Calculated properties

Co3Al4 (I4/mmm), -0.75% biaxial strain in the (001) plane by rVV10 -> net spin moment 0.37 μB per atom
intermetallic Ag$_2$CuAl$_4$ (R3m, rhombohedral), -1% biaxial strain parallel to (0001) by TASK (remark: doubtful) -> density of states within about 0.2 eV of the Fermi energy 0.242 states/eV per atom
Fe3Sn (P63/mmc), spins 120° order by DFT-PBEsol -> net spin moment 0.00 μB per atom [measured: Fe3Sn (P63/mmc): saturation moment per atom 1.7 μB (single crystal, 2 K, SQUID magnetometry)]
intermetallic Gd$_2$Li$_2$In (P4/mbm, tetragonal) by HSE12s -> volume per atom 24.7 A^3/atom
LaHfNO$_2$ (Imma, orthorhombic), at p = 2.5 GPa by DFT-PBEsol -> volume per atom 13.4 A^3/atom
TiGeO$_4$ (C2/m, monoclinic) by DFT-PBEsol -> ΔH$_f$ -2.43 eV atom⁻¹
ZrNbCAs (P$\bar{3}$m1, trigonal), P$\bar{3}$m1-ordered, unlike-pair fraction 10% by DFT-r2SCAN -> volume per atom 15.3 A^3/atom
intermetallic InAl$_2$ (I4/mmm, tetragonal) by DFT-HSE06 (remark: doubtful: it relaxed to a cell whose proportions differ from the given one's by over 8%; without LO-TO splitting) -> maximum zone-center phonon frequency (no LO-TO splitting) 263 cm⁻¹
intermetallic FeCoPd$_6$ (P4/mmm, tetragonal), at p = 7.5 GPa by PBEsol+DMFT -> max. long-lived d moment (PM state) 2.970 μB, largest instantaneous d-shell magnetic moment 3.089 μB
CeNF (R$\bar{3}$m, rhombohedral), strained +5.4% in shear between [1$\bar{1}$00] and [0001] by DFT-PBEsol -> strain energy per atom 8.813 meV per atom, shear stress 3.700 GPa
LiGeBiSe$_3$ (P3m1, trigonal) by DFT (LDA) -> G$_H$ 28.04 GPa, Young's modulus (Voigt–Reuss–Hill average) 70.68 GPa, elastic tensor component C$_{11}$ 95.99 GPa, elastic tensor component C$_{12}$ 30.27 GPa, elastic tensor component C$_{13}$ 30.81 GPa
rubidium potassium copper arsenide Rb$_2$KCu$_3$As$_2$ (R$\bar{3}$m, rhombohedral) by vdW-DF3-opt2 -> ΔH$_f$ -0.28 eV atom⁻¹
lanthanum palladium oxide La$_2$Pd$_2$O$_7$ (Fd$\bar{3}$m, cubic), with the lattice vectors of La$_2$Ni$_2$O$_7$ by DFT-HSE06 -> theoretical bandgap 2.26 eV
intermetallic VMnIr$_2$ (P4/mmm, tetragonal) by DFT-r2SCAN (remark: doubtful) -> ΔH$_f$ -0.51 eV atom⁻¹
Nb$_3$Ni$_2$Si$_3$Ge (Cm, monoclinic) by DFT-HSE06 -> volume per atom 14.1 A^3/atom
Pb$_3$Mg$_2$Se$_2$Te$_3$ (Immm, orthorhombic) by DFT-PBEsol -> ΔH$_f$ -0.62 eV atom⁻¹
intermetallic V$_2$WCr$_2$ (R$\bar{3}$m, rhombohedral) by MACE-MPA-0 (machine-learned potential) -> elastic tensor component C$_{44}$ 113.6 GPa, Poisson's ratio ν$_H$ in the Hill approximation 0.357, polycrystalline longitudinal sound velocity 6.338 km s⁻¹, transverse sound velocity v$_t$ of the polycrystalline aggregate 2.990 km s⁻¹, Debye temperature derived from elastic moduli 423.2 K
Ru2CoNi2Al3 (R3m), +1% uniaxial strain along [1-100] by PBEsol+DMFT -> theoretical bandgap 0.00 eV
Sc$_4$Sb$_3$Se (Cmmm, orthorhombic) by DFT-PBEsol -> Debye temperature derived from elastic moduli 321.1 K
MoAg4 (I4/m) by DFT-r2SCAN -> ρ 10.04 g/cc, avg. NN distance r$_{NN}$ 2.902 Å, unit-cell parameter a 6.535 Å, lattice parameter c 4.086 Å, average Ag-site bond length (12 nearest neighbors) 2.912 Å
Nb$_2$SiC (P6$_3$/mmc, hexagonal) by OFR2 -> volume per atom 13.8 A^3/atom
copper indium telluride CuInTe$_2$ (I$\bar{4}$2d, tetragonal) by mTASK -> theoretical E$_g$^dir 0.843 eV [measured: band gap 1.0 eV]
intermetallic CoPt$_3$Pd$_4$ (C2/m, monoclinic) by DFT-r2SCAN -> density of states within about 0.2 eV of the Fermi energy 1.042 states/eV per atom, spin polarisation near the Fermi level -32.43 %, largest local magnetic moment (spin contribution) 2.306 μB
Hg$_3$Mg$_5$S$_7$Se (P3m1, trigonal) by PET-MAD-S 1.6 (machine-learned potential) -> elastic tensor component C$_{44}$ 15.11 GPa, Poisson's ratio ν$_H$ in the Hill approximation 0.358, polycrystalline longitudinal sound velocity 4.229 km s⁻¹, transverse sound velocity v$_t$ of the polycrystalline aggregate 1.988 km s⁻¹, Debye temperature derived from elastic moduli 229.6 K
intermetallic Cd$_3$Lu$_4$Ga (P4/mmm, tetragonal) by PET-OMAD-S (machine-learned potential) -> lowest optical-branch frequency at the BZ center (negative for an imaginary mode) 45.28 cm⁻¹
BaSrAl4Se4Te4 (C222) by GW (G0W0@HSE06) -> theoretical E$_g$^dir 4.025 eV, 50th-percentile optical transition energy 6.808 eV
Ca$_2$OF$_2$ (P$\bar{3}$m1, trigonal) by DFT-PBEsol -> volume per atom 13.5 A^3/atom
InBi2Se4 (Pbam) by AM05 -> density of states within about 0.4 eV of the Fermi energy 0.295 states/eV per atom
intermetallic CrMn$_2$Pd (Fm$\bar{3}$m, cubic) by vdW-DF-C09 (remark: doubtful: it includes the strain energy of another functional's geometry) -> ΔH$_f$ 0.15 eV atom⁻¹
intermetallic Pd$_4$Zn$_3$Al (I4/mmm, tetragonal) by N12 -> theoretical bandgap 0.00 eV
BaScLiSSe2 (Cmcm) by DFT-r2SCAN -> unit-cell parameter a 4.091 Å, unit-cell edge length b 13.76 Å, lattice parameter c 10.03 Å, ρ 4.463 g/cc, avg. NN distance r$_{NN}$ 2.578 Å
Ge$_2$Si$_5$C (P3m1, trigonal), at p = 3 GPa by LAK -> density of states within about 0.2 eV of the Fermi energy 0.052 states/eV per atom